Simulation summary

r2SCAN+U gives monoclinic perovskite bismuth manganese trioxide in C2/c, monoclinic a rms displacement along one axis at 0 K (Bi) of 0.032 Å, a rms displacement along one axis at 0 K (Mn) of 0.038 Å and a rms displacement along one axis at 0 K (O) of 0.060 Å. r2SCAN predicts that LiSbS₂ in R3̄, rhombohedral (remark: without LO-TO splitting) has a highest zone-center phonon frequency of 359 cm⁻¹. r2SCAN gives KNbS₂ in P6₃/mmc, hexagonal a rms displacement at 298 K (K, c) of 0.096 Å, a rms displacement at 298 K (K, perpendicular to c) of 0.113 Å, a rms displacement at 298 K (Nb, c) of 0.063 Å, a rms displacement at 298 K (Nb, perpendicular to c) of 0.063 Å, a rms displacement at 298 K (S, c) of 0.071 Å and a rms displacement at 298 K (S, perpendicular to c) of 0.077 Å. r2SCAN with spin–orbit coupling predicts that TaPtS₅ in Cmcm, orthorhombic (remark: The undoped crystal's own electrons and holes change the coefficient by 10 μV/K or more up to 10²⁰ per cm³ at 300 K, up to 10²¹ at 600 K and up to 10²¹ at 900 K, and the second set's often at heavier doping and lower temperature too. Those values hang on the overlap, and on giving electrons and holes the same relaxation time. r2SCAN can close a real gap. HSE06 gives these bands no gap) has a undoped Seebeck coefficient with scattering by density of states (300 K) of -24 μV/K, a undoped Seebeck coefficient with scattering by density of states (600 K) of -37 μV/K and a undoped Seebeck coefficient with scattering by density of states (900 K) of -38 μV/K. r2SCAN+rVV10 and r2SCAN gives NbV3O10 in P-4m2 a mean electronic permittivity of 5.28. r2SCAN with spin–orbit coupling predicts that Cd2Ge2As3P in C2 (remark: The undoped crystal's own electrons and holes change the coefficient by 10 μV/K or more up to 10¹⁸ per cm³ at 600 K and up to 10¹⁹ at 900 K, and the second set's often at heavier doping and lower temperature too. Those values hang on the gap, and on giving electrons and holes the same relaxation time. r2SCAN usually makes a gap too narrow. HSE06 gives these bands a gap of 0.83 eV) has a undoped Seebeck coefficient with scattering by density of states (300 K) of -701 μV/K, a undoped Seebeck coefficient with scattering by density of states (600 K) of -350 μV/K and a undoped Seebeck coefficient with scattering by density of states (900 K) of -224 μV/K. r2SCAN+rVV10 predicts that C12H6MnN2O4 in C2/c has a highest phonon frequency of 3209 cm-1, a mean phonon frequency of 973 cm-1, a Debye temperature of the mean phonon frequency of 1867 K, a widest phonon gap of 1520 cm-1, a zero point energy of 181.0 meV/atom and an isochoric specific heat at 298 K of 0.870 J/(g K). r2SCAN gives layered perovskite rubidium lanthanum tantalate an electronic permittivity of 3.84, an ionic permittivity of 35.5, a refractive index of 1.96, a birefringence of 0.140, a reflectance below the gap of 0.105 and an electronic polarisability of 19.6 Å³ per formula unit. r2SCAN+U predicts that Ca₃Ni₃PdO₈ in R3̄m, rhombohedral has a mean phonon frequency (Ca) of 251 cm-1, a mean phonon frequency (Ni) of 206 cm-1, a mean phonon frequency (Pd) of 262 cm-1 and a mean phonon frequency (O) of 426 cm-1. r2SCAN and r2SCAN+rVV10 predicts that ScInSe3 in Cmc21 has an electronic permittivity of 8.12, an ionic permittivity of 10.3, a refractive index of 2.85, a birefringence of 0.574, a reflectance below the gap of 0.231 and an electronic polarisability of 21.4 Å³ per formula unit. r2SCAN gives ErAsSe in Pnma, orthorhombic (at 600 K) (remark: metallic, and in good metals electrons carry most of the heat; the lattice part leaves out scattering by electrons, so may be too high) a lattice thermal conductivity (a) of 1.3 W/(m K), a lattice thermal conductivity (b) of 3.6 W/(m K) and a lattice thermal conductivity (c) of 3.2 W/(m K). r2SCAN with spin–orbit coupling gives SrCuSbOSe₂ in P2₁/m, monoclinic (remark: The undoped crystal's own electrons and holes change the coefficient by 10 μV/K or more up to 10¹⁸ per cm³ at 900 K, and the second set's often at heavier doping and lower temperature too. Those values hang on the gap, and on giving electrons and holes the same relaxation time. r2SCAN usually makes a gap too narrow. HSE06 gives these bands a gap of 1.78 eV) a undoped Seebeck coefficient (600 K) of -798 μV/K and a undoped Seebeck coefficient (900 K) of -531 μV/K. r2SCAN with spin–orbit coupling gives n-type conduction in Hg₄BeSe₅ in I4̄, tetragonal (remark: The undoped crystal's own electrons and holes change the coefficient by 10 μV/K or more up to 10¹⁸ per cm³ at 600 K and up to 10¹⁹ at 900 K, and the second set's often at heavier doping and lower temperature too. Those values hang on the gap, and on giving electrons and holes the same relaxation time. r2SCAN usually makes a gap too narrow. HSE06 gives these bands a gap of 0.50 eV) a highest power factor over relaxation time (with a coefficient of at least 100 microvolt per K, 300 K) of 0.43 ×10¹⁰ W/(m K² s), a highest power factor over relaxation time (with a coefficient of at least 100 microvolt per K, 600 K) of 1.6 ×10¹⁰ W/(m K² s) and a highest power factor over relaxation time (with a coefficient of at least 100 microvolt per K, 900 K) of 3.3 ×10¹⁰ W/(m K² s). r2SCAN+rVV10 gives V3WSe8 in Cm (at 300 K) a frequency below which heat is carried (50%) of 58 cm-1 and a frequency below which heat is carried (90%) of 103 cm-1. r2SCAN and HSE06 gives SrGd2Al2O7 in I4/mmm a strongest infrared line of 459 cm-1, a strongest infrared line's intensity of 2931 km/mol, a total infrared intensity of 9724 km/mol and a highest polar longitudinal frequency of 786 cm-1. r2SCAN with spin–orbit coupling gives Ag2CdSnSe3S in Cm (remark: The undoped crystal's own electrons and holes change the coefficient by 10 μV/K or more up to 10¹⁹ per cm³ at 600 K and up to 10²⁰ at 900 K, and the second set's often at heavier doping and lower temperature too. Those values, of which some even have their sign reversed, hang on the gap, and on giving electrons and holes the same relaxation time. r2SCAN usually makes a gap too narrow. HSE06 gives these bands a gap of 0.81 eV) a undoped conductivity over relaxation time (300 K) of 0.0085 ×10¹⁸ per Ω m s, a undoped conductivity over relaxation time (600 K) of 0.28 ×10¹⁸ per Ω m s and a undoped conductivity over relaxation time (900 K) of 1.1 ×10¹⁸ per Ω m s. r2SCAN with spin–orbit coupling predicts that n-type conduction in La₃YS₆ in R3̄, rhombohedral has a highest power factor over relaxation time (300 K) of 12 ×10¹⁰ W/(m K² s), a highest power factor over relaxation time (600 K) of 15 ×10¹⁰ W/(m K² s) and a highest power factor over relaxation time (900 K) of 15 ×10¹⁰ W/(m K² s). r2SCAN+rVV10 predicts that YSb₃S₆ in P2₁/m, monoclinic has an isochoric specific heat at 298 K of 0.357 J/(g K). r2SCAN and r2SCAN+rVV10 gives NiS₆F₂ in C2/m, monoclinic an electronic permittivity of 5.37, an ionic permittivity of 0.95, a refractive index of 2.32, a birefringence of 0.741, a reflectance below the gap of 0.158 and an electronic polarisability of 23.7 Å³ per formula unit. r2SCAN+rVV10 gives AgIn₅S₈ in P4̄2m, tetragonal (at 300 K) a lattice thermal conductivity (a) of 3.0 W/(m K), a lattice thermal conductivity (b) of 3.0 W/(m K) and a lattice thermal conductivity (c) of 1.0 W/(m K). Measurements on AgIn5S8 (alloy, Fd-3m) find a thermal conductivity of 2.6 W/(m K) (300 K, absolute steady-state method). r2SCAN+U predicts that Zn₂Al₃CrO₈ in R3̄m, rhombohedral has a rms displacement at 298 K (O, c) of 0.062 Å and a rms displacement at 298 K (O, perpendicular to c) of 0.062 Å. r2SCAN predicts that CuScOS in R3̄m, rhombohedral (at 300 K) has a frequency below which heat is carried (50%) of 65 cm-1 and a frequency below which heat is carried (90%) of 273 cm-1. r2SCAN predicts that Na₂HgO₂ in I4/mmm, tetragonal has a volume of 15 Å³ per atom. When it is measured, the volume is 15.58 Å³/atom (diffraction). r2SCAN predicts that zinc aluminum selenide (ZnAl₂Se₄) in I4̄, tetragonal (remark: without LO-TO splitting) has a highest zone-center phonon frequency of 378 cm⁻¹.